YbIn3, (111)-oriented film, ~8 Å thick, outermost In replaced by Sn | MS-B86bl (remark: 4f levels left out) | calculated band gap 0.00 eV
MgMnBr6 (space group P-1) | HSE06 | calculated band gap 0.63 eV
LaPd7As2 (100) surface (space group I4/mmm), 4.1 Å thin film | HSE06 | calculated band gap 0.00 eV
NbS2Br2 (space group C2/m), two-dimensional crystal, 1L nanosheet | HSE06+D3 | calculated band gap 2.70 eV
manganese gallate (MnGa2O4) (space group C2/m), (010) slab, 7.5 Å thin film | HSE06 (remark: not the ground state) | calculated band gap 2.41 eV
AuAl (100) surface (space group Pnma), 12.4 Å thin film | HSE06 | calculated band gap 0.00 eV [expt.: bulk AuAl (monoclinic B31, P21/m): band gap 0 eV (metallic, no gap)]
CsRbAuCl (11-20) surface (space group R3m), 9.6 Å thin film | HSE06 | calculated band gap 3.20 eV
Fe2Ga2S5 (space group P-3m1) | HSE06 (remark: not the ground state) | calculated band gap 1.57 eV
ordered Ba0.75Sr0.25 (001) surface (space group Cmcm), 6.8 Å thin film | HSE06 | calculated band gap 0.00 eV
W5Ag (space group Cmmm) | PBEsol | calculated band gap 0.00 eV
IrNi5 (space group P-62m), (10-10) surface, 11.3 Å film | HSE03 | calculated band gap 0.00 eV
AgAl4InSe8 (space group P-42m) | PBEsol | calculated band gap 0.68 eV
ordered Sr2.5Ca0.5Zn2 (110) surface (space group P4/mmm), 8.2 Å thin film | r2SCAN | calculated band gap 0.00 eV
calcium peroxide (CaO2) (space group Pna2_1), (010) slab, 3.6 Å thin film | PBEsol | calculated band gap 2.87 eV
KTO (KTaO3) (space group R-3), (11-20) slab, 5.4 Å thin film | HSE06 | calculated band gap 5.74 eV [expt.: bulk KTaO3 (Pm-3m): band gap 3.4 eV]
MgY2Sc, (110)-oriented film, ca. 7 Å thick | HSE06 | calculated band gap 0.00 eV
Pt3AgCu8, (001)-oriented film, ~13 Å thick ({111} of the parent cubic lattice), outermost Cu replaced by Ni | HISS | calculated band gap 0.00 eV
NiAgCu2 (11-20) surface (space group R3m), 7.9 Å thin film | LDA | calculated band gap 0.00 eV
Hf2SnSe6 (space group P-31m), sheet, 2 layers | rVV10 | calculated band gap 0.00 eV
ordered MoSe0.5S1.5, two-dimensional crystal | LDA | calculated band gap 1.67 eV
scandium(III) telluride (Sc2Te3) (space group P2_1/m), (010) slab, 6.1 Å thin film | PBEsol | calculated band gap 0.67 eV
Ta4NbW (110) surface (space group P4/mmm), 6.9 Å thin film | HISS+SOC | calculated band gap 0.00 eV
SrSnS2 (110) surface (space group P2_1/m), 8.8 Å thin film | HSE06 | calculated band gap 1.36 eV
Nb4GaGe (space group P4/mcc) | HSE06 | calculated band gap 0.00 eV
RhPdZnGa (110) surface (space group P4mm), 10.7 Å thin film | PBEsol | calculated band gap 0.00 eV
Ta6WC7 (space group C2/m) | r2SCAN+SOC | calculated band gap 0.00 eV
V4SbSe8 (space group F-43m), (001) surface, 15.3 Å film | HISS | calculated band gap 0.00 eV
TaMo3 (101) surface (space group P4/nmm), 9.2 Å thin film | HSE06 | calculated band gap 0.00 eV
La2PdCuO6, (11-20)-oriented film, ~8 Å thick, outermost O replaced by S | HSE06 (remark: doubtful: a missing or small moment may come from starting with too little spin, or none) | calculated band gap 0.00 eV
lithium peroxide (LiO) (space group P-6m2), (11-20) slab, 9.3 Å thin film | r2SCAN+D4 | calculated band gap 1.92 eV [expt.: bulk LiO (P63/mmc): optical gap 3.0 eV (powder, 295 K, UV/Vis diffuse reflectance)]
ZnBi2F8 (space group C2/m) | HSE06 | calculated band gap 6.21 eV
Ti6N2O (10-10) surface (space group P-31m), 8.9 Å thin film | HSE06 | calculated band gap 0.00 eV